When tetragonal In2CdSr3 (space group P4/mmm, no. 123) is calculated with DFT (r2SCAN), the atomic volume is 33.4 Å3/atom.
When tetragonal CuAu4Si (space group P4/mmm, no. 123) is calculated with DFT-PBEsol, the D(E) averaged from about 0.2 eV below to about 0.2 eV above EF is 0.368 states/eV per atom, the polarization-averaged intraband plasma energy is 7.527 eV, the intraband plasma energy for polarisation parallel to the basal plane is 7.743 eV, the unscreened plasma frequency along c is 7.075 eV, the ⟨ρλ⟩ (orientational average) is 8.735 10⁻¹⁶ Ω m² and the product of resistivity and electron mean free path in the ab plane is 8.523 10⁻¹⁶ Ω m².
We ran hybrid DFT (HSE06) on Mg4OTe3 (space group R3m) and found that its theoretical energy band gap is 1.56 eV.
We ran DFT (r2SCAN) on tetragonal Ga2In2Ba (space group I4/mmm, no. 139) (+1.2% biaxial strain in the (110) plane) and found that its a-axis length is 4.799 Å, its unit-cell parameter c is 11.44 Å, its crystallographic density Dx is 6.386 g/cm^3, its mean nearest-neighbour distance is 2.896 Å, its minimum first-shell distance around Ba is 3.599 Å and its maximum first-shell bond length around barium is 3.732 Å.
When MgCd2AsClI2 (space group Pm) is calculated with DFT-PBEsol, the atomic volume is 33.8 Å3/atom.
We ran DFT-PBEsol on monoclinic Ni2Mo (space group C2/c, no. 15) and found that its enthalpy of formation is -0.05 eV per atom.
We ran PET-MAD-S 1.6 (machine-learned potential) on monoclinic ordered Mg0.25Cd0.5Zn0.25Se (space group Pm, no. 6) and found that its enthalpy of formation is -0.95 eV per atom.
When monoclinic ThCs2I4Br2 (space group C2/m, no. 12) is calculated with PET-OMat-S (machine-learned potential), the enthalpy of formation is -1.72 eV per atom.
When trigonal AlAgCo2 (space group P3m1, no. 156) (+1% uniaxial strain along [1-100]) is calculated with hybrid DFT (HSE06), the atomic volume is 14.4 Å3/atom.
When orthorhombic NbTaHfC2 (space group Imm2, no. 44) is calculated with DFT-PBEsol, the D(E) averaged from about 0.2 eV below to about 0.2 eV above EF is 0.303 states/eV per atom, the VRH shear modulus G is 142.1 GPa, the VRH Young's modulus is 352.1 GPa, the Voigt-Reuss-Hill Poisson ratio ν_VRH is 0.239, the longitudinal sound velocity vl (polycrystalline) is 5.950 km/s and the speed of sound (shear waves, polycrystal) is 3.486 km/s.
We ran DFT-PBEsol on hexagonal ZnHf2N (space group P6_3/mmc, no. 194) (at 6 GPa) and found that its atomic volume is 14.7 Å3/atom.
We ran DFT-PBEsol on CaNbO3 (space group R-3c) and found that its enthalpy of formation is -2.92 eV per atom.
When K3In2I5 (space group C2/m) is calculated with DFT-PBEsol, the speed of sound (shear waves, polycrystal) is 1.254 km/s and the Debye temperature from elastic constants is 120.4 K.
We ran DFT (r2SCAN) on hexagonal Cu6CdSi (space group P-6m2, no. 187) and found that its atomic volume is 12.6 Å3/atom.
We ran MACE-MPA-0 (machine-learned potential) on tetragonal Ta2BaK2O7 (space group I4/mmm, no. 139) and found that its compression modulus is 97 GPa.
When cubic AlCo3 (space group Fm-3m, no. 225) is calculated with OFR2, the D(E) averaged from about 0.2 eV below to about 0.2 eV above EF is 0.932 states/eV per atom, the avg. Fermi velocity vF is 2.814 10⁵ m/s, the electron spin polarization in an energy window around EF is -59.75 % and the largest on-site spin moment is 1.771 Bohr magnetons.
When delafossite CuYO2 (space group R-3m, no. 166) (+2% uniaxial strain along [11-20], other dimensions held) is calculated with DFT-PBEsol, the lowest zone-center optical phonon frequency (negative if imaginary) is 122.5 1/cm, the average high-frequency dielectric constant is 5.022 and the zero-frequency electronic refractive index (directional average) is 2.241.
We ran DFT-PBEsol on trigonal Ag2SrSe2 (space group P-3m1, no. 164) and found that its lowest zone-center optical phonon frequency (negative if imaginary) is 49.89 1/cm.
When monoclinic AlSCl (space group P2_1/m, no. 11) is calculated with HSE06+D3, the theoretical energy band gap is 5.16 eV.
We ran DFT-PBEsol on tetragonal ordered ZnGe0.5Si0.5As2 (space group I-4, no. 82) and found that its atomic volume is 21.8 Å3/atom.
When tetragonal GaScAg2Se4 (space group I-4, no. 82) is calculated with DFT-PBEsol, the enthalpy of formation is -0.66 eV per atom.
When hexagonal V2N is calculated with hybrid DFT (HSE06), the D(E) averaged from about 0.4 eV below to about 0.4 eV above EF is 0.372 states/eV per atom and the maximum zone-centre vibrational frequency of the computational cell is 698.1 1/cm.
When Pt2Si (space group I4/mmm) is calculated with DFT (r2SCAN), the room-temperature resistivity is 4.2 uOhm cm. In the lab, Pt2Si (I4/mmm) shows a resistivity of 35.2 μΩ cm (film, 295 K, four-point probe).
When orthorhombic Zr2MgO5 (space group Cmcm, no. 63) is calculated with DFT (r2SCAN), the atomic volume is 13.5 Å3/atom.